Within PBEsol, Sc3Y2N5 (space group C2/m) is found to have a ΔEf of -1.96 eV per atom.

Within optB88-vdW, monoclinic W2NbTa2C5 (space group C2/m, #12) is found to have an electronic density of states near the Fermi level (within about 0.2 eV) of 0.410 states/eV per atom.

rhombohedral ordered Ga0.5Al1.5O3 (space group R3, #146) (-1% uniaxial deformation along [0001]) was studied in PBE, where its ΔE vs. the undeformed cell equals 1.143 meV per atom and its σ_uniaxial (tensile > 0) equals -3.734 GPa.

Within r2SCAN, Mg3As2 (space group Pn-3m) is found to have a calculated minimum vertical band gap of 1.365 eV. When Mg3As2 (cubic, Ia-3) is measured, the band gap is 2.6 eV.

Within PBEsol, CdHgO2 (space group P4/mmm) (+0.75% uniaxial strain along [100]) is found to have a unit cell dimension c of 4.755 Å, a density of 10.46 g/cm3, a ⟨dNN⟩ of 2.377 Å, a minimum distance from Cd to its nearest neighbors of 2.377 Å, a maximum first-shell bond length around cadmium of 2.400 Å and a mean strain normal to the load axis of -0.294 %.

orthorhombic ordered Sc0.5In0.25Al0.25N (space group Pmmm, #47) (+0.75% biaxial strain parallel to (001)) was studied in PBE, where its hole effective mass (harmonic mean over directions) equals 0.330 m₀, its ΔE vs. the undeformed cell equals 1.604 meV per atom and its mean in-plane stress σ∥ (positive = tensile) equals 3.231 GPa.

trigonal Co8NbTa2Ti (space group P3m1, #156) was studied in r2SCAN (remark: doubtful), where its net magnetization equals 0.74 Bohr magnetons per atom.

Within revPBE, trigonal ordered Mg0.5Zn0.5O (space group P3m1, #156) (P3m1-ordered, unlike-pair fraction 17%) (remark: doubtful: it includes the strain energy of another functional's geometry) is found to have a ΔEf of -1.88 eV per atom.

Within PBE, a sheet of diantimony tritelluride (+4% in-plane uniaxial strain perpendicular to the shortest lattice vector) is found to have a calculated Eg of 0.78 eV.

Within HSE06@PBE, monoclinic ordered GeS0.25Se1.75 (space group C2, #5) (+0.5% biaxial strain parallel to (010)) is found to have a calculated Eg of 2.61 eV.

Within vdW-DF2, monoclinic PtZrS4 (space group P2/m, #10) (+0.75% biaxial strain parallel to (100)) is found to have a hole effective mass (harmonic mean over directions) of 0.654 m₀.

Ba2ZrTiO6 (space group P4mm) (+3% biaxial strain in the (001) plane, other dimensions held) was studied in PBEsol, where its ΔE vs. the undeformed cell equals 27.26 meV per atom and its mean in-plane stress σ∥ (positive = tensile) equals 10.16 GPa.

monoclinic ordered Hf0.5Ti0.5O2 (space group C2/m, #12) (-1.2% biaxial strain parallel to (001)) was studied in PBEsol, where its calculated minimum vertical band gap equals 3.009 eV.

trigonal ordered GaSe0.5S0.5 (space group P3m1, #156) (+2% uniaxial deformation along [1-100]) was studied in PBE+D3(BJ), where its cell length a equals 3.745 Å, its unit cell dimension c equals 31.16 Å, its density equals 4.451 g/cm3, its ⟨dNN⟩ equals 2.420 Å, its minimum distance from Se to its nearest neighbors equals 2.462 Å and its maximum first-shell bond length around selenium equals 2.475 Å.

SiO2 (space group P6522) (+1.5% uniaxial strain along [0001]) was studied in r2SCAN, where its cell volume per atom equals 18.1 Å^3/atom. In the lab, unstrained SiO2 (P3221) shows a volume of 12.57 Å³/atom (diffraction).

trigonal ordered ZnS0.5Se0.5 (space group P3m1, #156) was studied in PBEsol, where its calculated minimum vertical band gap equals 1.461 eV.